| compound | space group | system | theory | remark | result | experimental value |
|---|---|---|---|---|---|---|
| W2CoSi | F-43m | - | DFT (r2SCAN) | - | near-Fermi-level density of states (DOS, window half-width ≈ 0.2 eV) 0.390 states/eV per atom; avg. Fermi velocity vF 4.373 10⁵ m/s; spin polarisation in the vicinity of the Fermi level 64.57 %; highest spin moment of any atom 1.199 μ_B | - |
| AlPO4 | Pnma | - | DFT (LDA) | - | hole effective mass (harmonic mean over directions) 1.711 m₀ | - |
| Ga2In4P3As3 | Cm | -0.5% biaxial strain in the (001) plane | DFT-PBE | - | elastic strain energy 0.508 meV atom⁻¹; average in-plane stress (tensile positive) -0.605 GPa | - |
| Zn2Ga2Se5 | P-3m1 | - | DFT (LDA) | - | near-Fermi-level density of states (DOS, window half-width ≈ 0.2 eV) 0.238 states/eV per atom | - |
| Pr2O2S | P-3m1 | - | DFT-PBEsol | - | ρ_calc 6.582 g/cm3; mean distance to the closest neighbouring atom 2.441 Å; lattice parameter along the a axis 3.884 Å; unit-cell edge length c 6.680 Å; ⟨dNN⟩ (Pr site, 4-fold coordination) 2.330 Å | density = 6.16 g/cm³ (hexagonal), a = 3.974, c = 6.825 Å (hexagonal) |
| ordered YSc0.5Ga0.5N2 | R-3m | -4.5% uniaxial strain along [1-100], other dimensions held | mBJ | - | hole effective mass (harmonic mean over directions) 0.765 m₀ | - |
| GaAlO3 | R32 | +1.5% biaxial strain in the (0001) plane | PET-OMAD-S (machine-learned potential) | - | elastic strain energy 6.099 meV atom⁻¹; average in-plane stress (tensile positive) 7.013 GPa | - |
| Pb4AgO4Cl | P4/n | -2.25% biaxial strain in the (001) plane | rev-vdW-DF2 | - | mean atomic volume 20.7 Å3/atom | unstrained Pb4AgO4Cl (P4/n): volume = 21.02 Å³/atom (diffraction) |
| SnPbLi2 | P4/mmm | -3% uniaxial strain along [110] | MACE-MPA-0 (machine-learned potential) | - | mean atomic volume 21.7 Å3/atom | - |
| SnZnCdO4 | Pmc2_1 | at 8 GPa | DFT-PBE | - | CBM effective mass 0.16 m₀ | - |
| Ga2MoSc | Pmm2 | +2% biaxial strain in the (001) plane, other dimensions held | DFT-PBEsol | - | mean distance to the closest neighbouring atom 2.800 Å; min. Ga–1NN distance 2.756 Å; longest Ga–X distance (X = first-shell neighbor) 3.196 Å | - |
| SiO2 | I4/mmm | at 6 GPa | DFT-PBE | - | CBM effective mass 0.62 m₀ | SiO2 (amorphous): electron mass = 0.5 m_e (film, tunnelling effective mass, thermally grown thin oxide, Fowler-Nordheim tunnelling) |
| ScYSi2O7 | C2/m | - | DFT-PBE | - | mean atomic volume 12.5 Å3/atom | - |
| AuSbO2 | R-3m | at 10 GPa | DFT-PBEsol | doubtful | near-Fermi-level density of states (DOS, window half-width ≈ 0.2 eV) 0.087 states/eV per atom | - |
| Zn3GeO4 | Cm | - | SevenNet-0 (machine-learned potential) | doubtful: it includes the strain energy of another functional's geometry | heat of formation -1.26 eV per atom | - |
| B2 AlIr | - | - | PET-OMat-S (machine-learned potential) | - | bulk modulus K 229 GPa | - |
| ordered W0.25Mo0.75Se0.5Te1.5 | P3m1 | - | rev-vdW-DF2 | - | lattice parameter along the a axis 3.476 Å; unit-cell edge length c 27.60 Å; ρ_calc 8.021 g/cm3; mean distance to the closest neighbouring atom 2.673 Å; min. Mo–1NN distance 2.569 Å; longest Mo–X distance (X = first-shell neighbor) 2.731 Å | - |
| ordered Ge0.75Si0.25 | P-4m2 | -2% biaxial strain in the (100) plane | DFT-PBEsol | - | elastic strain energy 9.819 meV atom⁻¹; average in-plane stress (tensile positive) -3.578 GPa | - |
| NiAg2Na3O4 | Pmn2_1 | - | PBE+U | - | net magnetization 0.00 Bohr magnetons per atom | - |
| Nb3Te4 | P6_3/m | -2% uniaxial strain along [1-100] | DFT-PBE | - | mean atomic volume 26.2 Å3/atom | unstrained Nb3Te4 (P63/m): volume = 25.69 Å³/atom (diffraction) |
| B2 TiAu | Pm-3m | - | TPSS | - | theoretical energy band gap 0.00 eV | - |
| ZrNi | Pm-3m | - | DFT-PBE | - | mean atomic volume 16.6 Å3/atom | ZrNi (Cmcm): volume = 16.65 Å³/atom (diffraction) |
| rutile-type NiF2 | - | +2.4% biaxial strain in the (001) plane | B3LYP | - | theoretical smallest direct gap 5.541 eV; highest spin moment of any atom 1.757 μ_B | unstrained NiF2 (P42/mnm): band gap = 9.0 eV; unstrained NiF2 (rutile, P42/mnm): ordered moment = 2 μB (for Ni) |
| Li2SrGa2 | I4/mmm | +3% biaxial strain in the (001) plane | DFT-PBEsol | - | lowest zone-centre optic mode frequency (negative when imaginary) 68.83 cm⁻¹ | - |